Computed values

When Ca₁₅Eu(O₂)₁₆ in C2 is calculated with r2SCAN, the atomic volume is 12.4 A^3/atom.

When CuAl₃PN₅ in P2₁ is calculated with r2SCAN, the atomic volume is 10.2 A^3/atom.

When ordered OsGa₀.₅Al₁.₅ in C2 is calculated with r2SCAN, the atomic volume is 13.9 A^3/atom.

When BaPoO3 in Pnma is calculated with r2SCAN, the atomic volume is 17.0 A^3/atom.

Measurements on PbO (P4/nmm) find a volume of 19.63 Å³/atom (78 K, diffraction). We ran r2SCAN on PbO in Aem2 and found that its atomic volume is 20.3 A^3/atom.

When Cs₅Y₉CuAs₃Se₁₂ in P321 is calculated with r2SCAN+rVV10, the atomic volume is 30.2 A^3/atom.

When Nb₃SeS₄ in R3m is calculated with r2SCAN, the atomic volume is 19.6 A^3/atom.

When Nb₄Pd₇Mo₈Se₈S₁₆ in R3m is calculated with r2SCAN, the atomic volume is 18.6 A^3/atom.

We ran r2SCAN on Cr₂SnF₈ in P1̄ and found that its atomic volume is 14.1 A^3/atom.

We ran HSE06 on Lu2PaNpO8 in I-4m2 and found that its atomic volume is 12.3 A^3/atom.

When Ru₇Nb₃O₂₀ in P2/c is calculated with r2SCAN, the atomic volume is 10.8 A^3/atom.

When LiBa₂LuH₄O₂ in P4/mmm is calculated with r2SCAN, the atomic volume is 14.8 A^3/atom.